Calculated properties

When rosiaite (lead metaantimonate) is calculated with HSE06, the computed energy band gap is 3.47 eV. When it is measured, the band gap is 3.54 eV (powder, UV-vis diffuse reflectance).
When KNaB2O4 (No. 155) is calculated with HSE06, the computed energy band gap is 5.84 eV.
When UO3 (uranium trioxide) (No. 164) is calculated with HSE06, the computed energy band gap is 3.53 eV. As measured, UO3 (phase not stated) has a band gap of 2.3 eV.
We ran r²SCAN on KMgBS3 (No. 198) and found that its computed energy band gap is 3.44 eV.